Computed values

TiWCN [R3m], at 3 GPa
functional: MS2
density of states N(E) averaged over approximately E_F ± 0.2 eV: 0.318 states/eV per atom
average electron speed at the Fermi level: 6.604 10⁵ m/s

Cd₅Zn₂SSe₆ [R3m], +4.5% biaxial strain in the (10-10) plane
functional: PBE
m_e*: 0.07 m_e

FePtNi₆ [Pmm2]
functional: PET-OMat-S (machine-learned potential)
cell volume per atom: 12 Å^3/atom

Ta₆ZrC₇ [Immm]
functional: LDA
density of states N(E) averaged over approximately E_F ± 0.4 eV: 0.308 states/eV per atom

Hf₂ZrNb₂N₅ [Immm], +2.25% biaxial strain in the (001) plane, other dimensions held
functional: PBEsol
remark: doubtful: the k-mesh, or the interpolation on it, may be too coarse
density of states N(E) averaged over approximately E_F ± 0.2 eV: 0.477 states/eV per atom

Nb₄AsP₃ [C2], +2.4% biaxial strain in the (001) plane
functional: PBEsol
cell volume per atom: 17 Å^3/atom

cubic SrNbO₃
functional: PBEsol
cell volume per atom: 13 Å^3/atom
measured: SrNbO3 (Pnma): volume 13.07 Å³/atom (diffraction)

Ga₂TeSe [P-6m2]
functional: PBE+D3(BJ)
cell volume per atom: 27 Å^3/atom

Hf₂ZrVO₈ [Cmmm], -3.6% biaxial strain in the (001) plane, other dimensions held
functional: SCAN
magnetic moment: 0.1 μB per atom

MgCuAl₄O₈ [F-43m]
functional: PBEsol
formation energy: -2.7 eV per atom

gray elemental selenium, -0.75% uniaxial strain along [11-20]
functional: r2SCAN+D3(BJ)
m_e*: 0.22 m_e

BaSnZr₂O₆ [Pmm2], -1.2% biaxial strain in the (010) plane
functional: PBE
computed E_g: 2.9 eV

Rb₂Cs₂PCl [R-3m]
functional: PET-MAD-S 1.6 (machine-learned potential)
bulk modulus K: 11 GPa

NbMo3Se8 [Pmm2], +3% uniaxial strain along [001]
functional: GFN1-xTB (tight binding)
remark: doubtful: it relaxed to a cell whose proportions differ from the given one's by over 8%
density of states N(E) averaged over approximately E_F ± 0.4 eV: 0.326 states/eV per atom
energy difference ΔE with respect to the unstrained lattice: 6.045 meV/atom
uniaxial stress (tension positive): 3.212 GPa

rutile germanium oxide [P4₂/mnm], -3% biaxial strain in the (001) plane
functional: PBEsol
ε_∞ (isotropic average): 4.587
polarization-averaged long-wavelength refractive index: 2.142
measured: unstrained GeO2 (P42/mnm): electronic permittivity 4.1 (in the basal plane); unstrained GeO2 (tetragonal, rutile, P42/mnm): refractive index 2.05

Sb₂VFeO₆ [R3]
functional: PBEsol
remark: not the ground state; doubtful
formation energy: -1.5 eV per atom

Mn₂PAs [Pmc2₁]
functional: SevenNet-0 (machine-learned potential)
cell volume per atom: 13 Å^3/atom

Hg₂ZnTe₃ [C2]
functional: PBEsol
formation energy: -0.2 eV per atom

InAlP2 [Pmn21]
functional: PBE
cell volume per atom: 24 Å^3/atom

In₃Ga₅P₈ [P3m1]
functional: PBE
crystallographic density D_x: 4.261 g/cm^3
mean NN distance: 2.427 angstrom
cell length a: 4.001 angstrom
c lattice constant: 26.45 angstrom
mean distance between the phosphorus site and the 4 closest atoms: 2.461 angstrom

15R-zinc(II) sulfide [R3m], started as R3m (form 2)
functional: TPSS
remark: doubtful: it includes the strain energy of another functional's geometry
energy relative to the R3m (form 1) phase: 0.030 meV/atom

RuTa₃O₈ [R-3]
functional: PBEsol
computed E_g: 0.0 eV

TiSiC₂ [R3m]
functional: PBEsol
cell volume per atom: 12 Å^3/atom

ScMn₂OsB₄ [Cmcm]
functional: PBE
highest spin magnetic moment among all atomic sites: 0.000 Bohr magnetons